compound, space group, case, measured, functional, result
Zr8Pt2AgAu, I4/mmm, "-2.4% biaxial strain in the (100) plane, other dimensions held", -, r2SCAN, wavenumber of the lowest-lying optical phonon at the Brillouin zone centre (negative if imaginary) 46.72 1/cm
KRbS5, Cm, at p = 1.5 GPa, -, r2SCAN, "wavenumber of the lowest-lying optical phonon at the Brillouin zone centre (negative if imaginary) 53.80 1/cm; one-third of the trace of the high-frequency dielectric tensor 3.796; n_avg (long-wavelength limit, mean over directions) 1.948"
InPdRuAl, F-43m, -, -, HSE06, wavenumber of the lowest-lying optical phonon at the Brillouin zone centre (negative if imaginary) 160.5 1/cm
zircon-type HfSiO4, -, uniaxial [110] strain of -1%, "unstrained HfSiO4 (I41/amd): thermal conductivity 13.3 W/(m K) (polycrystal, 97.6% dense, 303 K, laser flash and hot disk), thermal conductivity 11 W/(m K) (polycrystal, 295 K)", PBEsol, wavenumber of the lowest-lying optical phonon at the Brillouin zone centre (negative if imaginary) 132.3 1/cm; mean phonon thermal conductivity κ_ph at a temperature of 300 K 19.48 W/m-K; κ_L perpendicular to c at 300 K 18.99 W/m-K; c-axis lattice thermal conductivity at 300 K 20.46 W/m-K; average κ_L at 300 K (isotopically pure) 19.60 W/m-K